C6H3N5 (P21/c): calculated and measured properties

Volume. Calculations give 10.88 Å³/atom with r²SCAN+rVV10. Experiment gives 11.39 Å³/atom (100 K, diffraction).